crystal & space group & case & theory & remark & result \\
\hline
SrFe$_3$P$_3$O$_{12}$ & No. 74 & - & r2SCAN+U & - & crystal density 3.88 g/cm3; formation energy with respect to competing phases -14 meV/atom \\
BePt$_5$Ta & No. 123 & - & r2SCAN meta-GGA & - & mean atomic volume 14.8 Å3/atom \\
HfS$_3$ & No. 11 & sulfur-site phosphorus & the study of a defect (r2SCAN+rVV10, along one configuration coordinate) & - & Huang–Rhys parameter S of the defect center 9.4; room-temperature linewidth of the acceptor emission band 0.30 eV \\
Ta$_2$Sr$_7$O$_{12}$ & No. 13 & - & r2SCANh & - & net magnetic moment μ 0.00 Bohr magnetons per atom \\
K3Gd(BO3)2 & Pnma & - & r2SCAN meta-GGA & the magnetic order is undecided & largest local moment 6.87 μB; magnetization 0.00 T; lowest energy among non-FM spin configurations, referenced to FM 0.0 meV per magnetic atom \\
(201)-oriented SnKCl$_3$ surface & No. 33 & - & r2SCAN+rVV10 & - & surface energy γ 0.21 J/m2 \\
MgB$_2$C$_2$ & No. 58 & - & HSE06 hybrid DFT & - & calculated E$_g$^dir 2.62 eV \\
Bi$_2$Ca$_6$S$_9$ & No. 15 & - & DD-RSH-CAM with spin-orbit coupling & - & calculated E$_{gap}$ 1.53 eV \\
Mg3Si2Te6 & P-31c & (0001) surface & r2SCAN meta-GGA & may be polar & surface energy γ 0.56 J/m2 \\
BiTb$_3$O$_6$ & No. 206 & - & the Hubbard-I limit (on PBEsol, with multiplets scaled to measurement) & - & f-ion valence in the Hubbard-I approximation 3; valence-band-to-f charge-transfer energy in the Hubbard-I approximation 6.5 eV \\
Zr$_4$O$_4$Se$_3$S & No. 146 & - & r2SCAN meta-GGA & - & mean atomic volume 16.4 Å3/atom \\
AlScGe$_3$O$_9$ & No. 2 & - & DD-r2SCANH with spin-orbit coupling & - & calculated E$_{gap}$ 5.97 eV \\